Computed values

| crystal | space group | measured | theory | remark | net magnetic moment μ [μB/atom] |
|---|---|---|---|---|---|
| In₃Sc₅ | R-3m | - | r2SCAN | - | 0.00 |
| Co₂RbO₄ | Cc | - | r²SCAN+U | - | 0.14 |
| Sn₄AuCs₃ | Pmmn | - | PBE | - | 0.00 |
| BiLi₂Rb | Fm-3m | - | r2SCAN | - | 0.00 |
| Mn₂F₇ | C2 | - | r²SCAN+U | the magnetic order is undecided | 0.11 |
| TlOsP₂O₈ | P-3 | - | r2SCAN | - | 0.00 |
| Re₂CuO₈ | C2/m | saturation moment per atom = 0.09091 μB (powder, 2 K, VSM M-H curve to 9 T) | r2SCAN | - | 0.09 |
| MoCs₂Cl₆ | Fm-3m | - | r²SCAN+U+rVV10 | the magnetic order is undecided | 0.22 |